Calculated properties

Within r2SCAN meta-GGA, Cd2Sn2As3P in C2 is found to have a volume of 27.6 Å³ per atom.

Within WC, cubic tantalum carbide is found to have a density of states within about 0.4 eV of the Fermi level of 0.319 states/eV per atom.

Within DFT (PBE), Br_{Te} in Ba1 C1 Cd2 Te1 in #156 (substitution level 1/6) (remark: doubtful: the moment doesn't fit the electron count, so bands are partly filled on this k-mesh) is found to have a computed gap between filled and empty levels of 0.000 eV.

selenium monosulfide in #3 was studied in B3LYP (remark: doubtful: it includes the strain energy of another functional's geometry), where its energy of mixing from Se and S in the P3121 structure equals 31.08 meV/atom.

Within MACE-MPA-0 (machine-learned potential), Hf1 N5 Nb1 Zr3 in #44 is found to have a volume of 11.9 Å³ per atom.

Within RPBE, B2 ScAl in #221 is found to have a density of states within about 0.2 eV of the Fermi level of 0.391 states/eV per atom and a mean Fermi velocity of 4.600 10⁵ m/s.

Va_{Te}[0] in Bi1 Sb1 Se2 Te1 in #160 (35-atom simulation cell, with respect to the elemental phases) was studied in MACE-MPA-0+D3(BJ) (machine-learned potential), where its formation energy equals 1.58 eV.

Within PBE+D3(BJ), hexagonal gallium(II) sulfide is found to have a lattice constant a of 3.606 Å and a lattice constant c of 15.46 Å. When it is measured, a = 3.585 Å (GaS type).

Within SevenNet-l3i5 (machine-learned potential), a neutral O interstitial in Sn3SiC4 in P-43m (32-atom cell, from the pure elements) is found to have a formation energy of -0.80 eV.

Within WC, the (1 1 0) surface of Hf1 Si1 Ta1 in #69 (8.9 Å slab) (remark: doubtful: it includes the strain energy of another functional's geometry) is found to have a surface energy of 2.68 J/m².

Within DFT-LDA, Va_{C}[0] (site 1 of 4) in C4 Ge4 Si5 Sn3 in #156 (48-atom simulation cell, with respect to the elemental phases) (remark: doubtful: it includes the strain energy of another functional's geometry) is found to have a formation energy of 0.27 eV.

The (0 1 0) surface of Ag1 Cs2 Cu1 O2 in #12 (11.8 Å slab) was studied in revPBE, where its ionization energy equals 2.03 eV.

A 2D form of Ge1 Sb2 Se2 Te2 was studied in rVV10, where its lattice constant a equals 4.184 Å and its height between the outermost atoms equals 11.00 Å.

Within DFT (PBEsol), a (001) film of Ru2Al3 (about 14 Å thick) is found to have a computed band gap of 0.00 eV.

Within r2SCAN meta-GGA, corundum-type indium oxide in #167 is found to have a computed widest gap near the Fermi level of 1.765 eV and a computed gap between filled and empty levels of 1.765 eV. As measured, it has an optical gap of 3.08 eV (rhombohedral (corundum-type), from the matched diffraction card and hexagonal indexing, powder, UV-visible absorption).

Within HSE03, Mg4 Na4 P3 Sb1 in #8 (remark: doubtful: it includes the strain energy of another functional's geometry) is found to have an energy of mixing from NaMgP and NaMgSb in the P63mc structure of 22.33 meV/atom.

Within DFT (PBE), a thin film exposing the (111) face of Ni3 Pt1 (approximately 8 Å thick, with Al on the outermost Pt sites) is found to have a magnetic moment of 0.34 μB per atom.

A (001) film of Fe2CoO3 (about 13 Å thick, with Mn for the outermost Fe) was studied in DFT (PBEsol), where its density of states within about 0.2 eV of the Fermi level equals 0.537 states/eV per atom, its spin polarisation near the Fermi level equals -73.40 % and its largest spin moment on one atom equals 4.204 μB.

The (10-10) surface of wurtzite indium antimonide (8.0 Å slab) was studied in SevenNet-0 (machine-learned potential), where its surface energy equals 0.29 J/m².

Within MACE-MPA-0+D3(BJ) (machine-learned potential), In1 N5 Sc2 Y2 in #166 is found to have a bulk modulus of 188 GPa.

titanium dioxide-II in #60 was studied in rSCAN, where its computed widest gap near the Fermi level equals 2.975 eV and its computed gap between filled and empty levels equals 2.975 eV. Experiment gives TiO2 (Pbcn) a band gap of 3.18 eV (powder, nanostructure, valence-loss EELS and UV-VIS diffuse reflectance).

A neutral Si vacancy in Si2N2O in Cmc21 (30-atom cell) was studied in DFT (PBE), where its mean outward shift of the defect site's first shell of neighbours equals 0.130 Å and its largest shift of a host atom equals 0.298 Å.

Ru2 Si1 Zn1 in #123 was studied in DFT (PBE), where its density of states within about 0.2 eV of the Fermi level equals 0.881 states/eV per atom and its mean Fermi velocity equals 3.896 10⁵ m/s.

Within PBE+D3(BJ), a 2D form of indium(III) telluride in #166 (2-layer slab) is found to have a mean distance to the nearest neighbour of 2.935 Å, a height between the outermost atoms of 16.27 Å and a mean spacing of the layers of 9.361 Å.